Calculated properties

| Formula | Space group | System | Functional | Remark | est. Ce(III) 5d-to-4f transition energy in emission [eV] |
|---|---|---|---|---|---|
| LaOBr | No. 139 | - | an estimate of Ce³⁺'s light (PBEsol ΔSCF and a learned potential's force constants, scaled to measurement) | - | 3.27 |
| BaSrLaAlO5 | Fmmm | - | an estimate of Ce³⁺'s light (PBEsol ΔSCF and a learned potential's force constants, scaled to measurement) | - | 2.40 |
| CaLuAlO4 | No. 62 | site: Lu | an estimate of Ce³⁺'s light (r2SCAN+U ΔSCF and a learned potential's force constants, scaled to measurement) | - | 2.65 |
| Li4Sr3Si2N6 | No. 12 | - | an estimate of Ce³⁺'s light (PBEsol ΔSCF and a learned potential's force constants, scaled to measurement) | - | 2.14 |
| RbBa2Sr2Ca2H5S4 | No. 12 | - | an estimate of Ce³⁺'s light (r2SCAN+U ΔSCF and a learned potential's force constants, scaled to measurement) | - | 1.98 |
| BaCaMgH6 | No. 146 | - | an estimate of Ce³⁺'s light (r2SCAN+U ΔSCF and a learned potential's force constants, scaled to measurement) | in a strongly distorted host | 1.70 |
| K2LiYH6 | No. 225 | - | an estimate of Ce³⁺'s light (r2SCAN+U ΔSCF and a learned potential's force constants, scaled to measurement) | - | 1.82 |
| BaCa4Si2N6 | No. 15 | - | an estimate of Ce³⁺'s light (r2SCAN+U ΔSCF and a learned potential's force constants, scaled to measurement) | - | 1.13 |